Computed values

At the HSE06 level, Cd1 O2 Se2 Zn3 (C2) shows a calculated band gap of 1.44 eV.
At the HSE06 level, Mg2HfZr3In6 (I4mm) (at 4.5 GPa) shows a calculated band gap of 0.00 eV.
At the LDA level, Bi1 In1 Se3 (R3m) shows a calculated band gap of 0.68 eV. When Bi1 In1 Se3 (alloy, R-3m) is measured, the band gap is 0.85 eV (film, optical).
According to PBEsol, Ba2SrGa2O6 (C2/m) has a calculated band gap of 2.52 eV.
According to HSE06, SiC (P42/mnm) (+1.6% biaxial strain in the (001) plane) has a calculated band gap of 3.04 eV. When unstrained SiC (4H, P63mc) is measured, the band gap is 3.26 eV (300 K).
At the PBEsol level, CaZnOS (P63mc) (+0.75% uniaxial strain along [11-20]) shows a calculated band gap of 2.72 eV. Measurements on unstrained CaZnOS (P63mc) find a band gap of 3.7 eV (experimental value quoted from Sambrook et al. 2007).
According to HSE06, S5 Se1 W2 Zr1 (Cm) (pressure: 4.5 GPa) has a calculated band gap of 0.00 eV.
At the HSE06 level, Ir3 Li3 Si2 Sn1 Ti3 (Imm2) (ε_biax = +2.25% in the (100) plane) shows a calculated band gap of 1.66 eV.
At the WC level, Ba2 La1 Nb1 O6 (R-3) (ε_biax = -0.8% in the (0001) plane) shows a calculated band gap of 3.22 eV.
According to evGW0@PBEsol, zinc-blende boron phosphide (F-43m) (ε_biax = -3.6% in the (111) plane) has a calculated band gap of 1.65 eV. Experimentally, unstrained BP (F-43m) has a band gap of 2.0 eV (300 K).
According to HSE12, Al3 As1 P2 (C2/m) (lattice parameters set to Ga3P2As values) has a calculated band gap of 1.11 eV.
At the r2SCAN level, Nb2 Ru3 Sn2 (R3m) shows a calculated band gap of 0.27 eV.
At the r²SCANh level, Cd4 S1 Se3 (Pm) (ε_biax = +0.8% in the (001) plane) shows a calculated band gap of 1.66 eV.
At the HSE06 level, wurtzite beryllium oxide (+1.8% [0001]/[1-100] shear strain) shows a calculated band gap of 9.49 eV. In experiments on unstrained BeO (P63mc), the band gap is 10.5 eV (300 K, average over anisotropy).
At the r²SCAN+D3(BJ)-ATM+SOC level, Ag2 F6 Rb1 Rh1 (R-3) (ε_biax = -0.8% in the (11-20) plane) shows a calculated band gap of 2.08 eV.
At the QSGW level, ZnO (F-43m) (-2.4% uniaxial strain along [001]) shows a calculated band gap of 3.79 eV. In experiments on unstrained ZnO (zinc blende, F-43m), the band gap is 3.27 eV.